[r2SCAN] Li4Ni3Cu9 (R32): calculated bandgap energy = 0.00 eV
[PBE] FeVO2F4 (Pc, #7): formation energy from the elements = -2.29 eV per atom
[r2SCAN] KLiS (P4/nmm): calculated minimum direct band gap = 3.78 eV
[r2SCAN] LaZr2Zn9 (R-3m, #166): crystallographic density Dx = 7.37 g/cc, formation energy with respect to competing phases = 4 meV per atom, E_coh per atom = 2.74 eV per atom, density of states at the Fermi level = 0.42 per eV per atom
[r2SCAN+rVV10] Ba3SiO (Pm-3m, #221): crystallographic density Dx = 4.98 g/cc, formation energy with respect to competing phases = 35 meV per atom, E_coh per atom = 4.28 eV per atom, density of states at the Fermi level = 0.02 per eV per atom
[r2SCAN+rVV10] Gd3NCl6 (C2/m): calculated minimum direct band gap = 3.30 eV
[PBE] Cs2Fe2O3Cl2 (R32, #155): formation energy from the elements = -1.57 eV per atom
[HSE06] TlAl3Te5 (P21): calculated bandgap energy = 1.53 eV
[PBE] CsGdMo2O8 (P-3m1): atomic volume = 22.9 Å³ per atom; vs lab value: CsGdMo2O8 (P2/c): volume 16.25 Å³/atom (300 K, diffraction)
[r2SCAN+rVV10] NiFeO2(OH)2 (P1, #1): maximum local magnetic moment = 2.94 μ_B, saturation magnetisation μ_0M_s = 0.00 T, energy gain of the FM state over the most stable alternative spin configuration = -128 meV per magnetic atom
[r2SCAN] LiBeN (P4/nmm, #129): shear elastic modulus = 89.3 GPa, Young modulus = 219 GPa
[PBE] Y4Au5Sb3 (Amm2, #38): magnetic moment per atom = 0.00 μB/atom
[r2SCAN] Gd2CuAuGe2 (Cm, #8): crystallographic density Dx = 9.72 g/cc, E_coh per atom = 4.65 eV per atom, density of states at the Fermi level = 0.168 per eV per atom
[r2SCAN] YbZrO3 (Pnma, #62): atomic volume = 12.9 Å³ per atom
[r2SCAN+U] ZrVF6 (P6_3/mmc, #194): calculated minimum direct band gap = 2.15 eV
[r2SCAN+U] FeSbO2F4 (Cc, #9): magnetic moment per atom = 0.00 μB/atom
[r2SCAN] Na2TaNbO6 (P2_1, #4): formation energy from the elements = -2.82 eV per atom
[PBE] Sm2Pt2Cd (P4/mbm): formation energy from the elements = -0.98 eV per atom
[r2SCAN] CsCl-type CoGa, spin polarisation off: formation energy from the elements = -0.16 eV per atom; vs lab value: CoGa (B2, Pm-3m): formation enthalpy -71 kJ/mol
[r2SCAN] La2SbO2 (I4/mmm): atomic volume = 23.1 Å³ per atom
[r2SCAN] CaMn2Sb2 (P4mm): magnetic moment per atom = 0.00 μB/atom
[r2SCAN] U3P3S (Cc): maximum local magnetic moment = 2.13 μ_B, saturation magnetisation μ_0M_s = 0.56 T, unsigned degree of spin polarisation at EF = 100 %, energy gain of the FM state over the most stable alternative spin configuration = 31 meV per magnetic atom
[r2SCAN+U] LiFeAlF6 (C2) (remark: the magnetic order is undecided): maximum local magnetic moment = 3.53 μ_B, saturation magnetisation μ_0M_s = 0.00 T, energy gain of the FM state over the most stable alternative spin configuration = 0.0 meV per magnetic atom
[r2SCAN] Ce2MnFe3 (R-3m, #166): crystallographic density Dx = 8.24 g/cc, formation energy with respect to competing phases = 48 meV per atom, E_coh per atom = 4.15 eV per atom, density of states at the Fermi level = 1.35 per eV per atom